Calculated properties

When Na3Te2Br (No. 167) is calculated with r²SCAN+rVV10, the volume is 30.6 Å³/atom. When InGaTe2 (No. 140) is calculated with HSE06+D3, the volume is 27.8 Å³/atom. We ran r²SCAN on W2ReB6 (No. 63) and found that its volume is 9.4 Å³/atom. When Y5Ni2Bi (I4/mcm) is calculated with r²SCAN, the volume is 25.0 Å³/atom. When ZrO2 (P21/c) is measured, the volume is 11.73 Å³/atom (298 K, diffraction). We ran r²SCAN on anatase-type zirconia (No. 141) and found that its volume is 14.4 Å³/atom. When CuGa(CN)4 (No. 215) is calculated with r²SCAN+D4, the volume is 18.4 Å³/atom. When Nd2Zn5Ge3 (No. 38) is calculated with r²SCAN, the volume is 18.8 Å³/atom. We ran r²SCAN+U on Sr3NiO4 (Pmmm) and found that its volume is 14.9 Å³/atom. We ran r²SCAN on Ba2Sr2NiCrOs2O12 (No. 166) and found that its volume is 12.4 Å³/atom. We ran r²SCAN on Pa3O8 (No. 189) and found that its volume is 15.8 Å³/atom. We ran PBEsol on Li2Nb3O6 (P63/mcm) and found that its volume is 10.5 Å³/atom. Measurements on B2O3 (P3121) find a volume of 9.05 Å³/atom (diffraction). When α-B2O3 (P3121) is calculated with r²SCAN, the volume is 9.2 Å³/atom.